1. orthorhombic SrHg₂ [No. 65]: HSE06 (remark: doubtful: the cell's symmetry or starting geometry may have kept it from a lower structure) DOS within ~0.4 eV of EF 0.521 states/eV per atom
2. pyrochlore Lu₂V₂O₇ [No. 227], at 3 GPa: revTPSS DOS within ~0.4 eV of EF 0.302 states/eV per atom, spin polarisation of the electronic states near the Fermi level 99.25 %, largest on-site spin moment 0.979 Bohr magnetons [lab value: Lu2V2O7 (Fd-3m) at ambient pressure: ordered moment = 0.95 μB (powder, for V, 5 K, SQUID saturation moment per V)]
3. monoclinic Hf₃TaSe₆Te₂ [No. 10]: r²SCAN DOS within ~0.4 eV of EF 0.282 states/eV per atom
4. B2 PdCu [No. 221]: WC DOS within ~0.4 eV of EF 1.123 states/eV per atom
5. tetragonal Ca₂Y₄Pt₅Au [No. 139]: revTPSS DOS within ~0.4 eV of EF 0.524 states/eV per atom
6. Te [Cmmm]: rMGGAC DOS within ~0.4 eV of EF 0.578 states/eV per atom
7. WTi5C4Si2 [P3m1]: PBEsol DOS within ~0.4 eV of EF 0.309 states/eV per atom, polycrystalline shear modulus in the Voigt-Reuss-Hill approximation 150.6 GPa, VRH Young's modulus 365.4 GPa, C11 385.4 GPa, C12 104.6 GPa, C13 137.5 GPa
8. monoclinic Mg₂TiPb [No. 12]: OFR2 DOS within ~0.4 eV of EF 0.660 states/eV per atom
9. tetragonal ZrVGe [No. 129]: r²SCAN DOS within ~0.4 eV of EF 0.465 states/eV per atom, highest phonon frequency at q = 0 for the cell used in the calculation 314.3 cm-1
10. monoclinic NiWSe₄ [No. 13]: PBEsol+SOC DOS within ~0.4 eV of EF 0.660 states/eV per atom
11. tetragonal ScMnRuSi₂ [No. 119]: r²SCAN DOS within ~0.4 eV of EF 0.367 states/eV per atom, spin polarisation of the electronic states near the Fermi level 14.90 %, highest phonon frequency at q = 0 for the cell used in the calculation 480.3 cm-1, largest on-site spin moment 3.054 Bohr magnetons, ΔH_mix relative to ScMn₂Si₂ (I4/mmm) and ScRu₂Si₂ (I4/mmm) -37.52 meV per atom
12. tetragonal Pt₄NiPd₃Si₄ [No. 121]: mBEEF DOS within ~0.4 eV of EF 0.177 states/eV per atom
13. monoclinic Sc₂NbSiO₇ [No. 8]: TPSS (remark: doubtful: a missing or small moment may come from starting with too little spin, or none) DOS within ~0.4 eV of EF 0.367 states/eV per atom
14. tetragonal Cu₁₀CoNi [No. 139]: r²SCAN DOS within ~0.4 eV of EF 0.441 states/eV per atom, spin polarisation of the electronic states near the Fermi level -34.08 %, largest on-site spin moment 2.064 Bohr magnetons
15. hexagonal ScCo₃B₂ [No. 191]: r²SCAN DOS within ~0.4 eV of EF 0.552 states/eV per atom
16. orthorhombic LaZnAl [No. 44]: vdW-DF3-opt1 DOS within ~0.4 eV of EF 0.624 states/eV per atom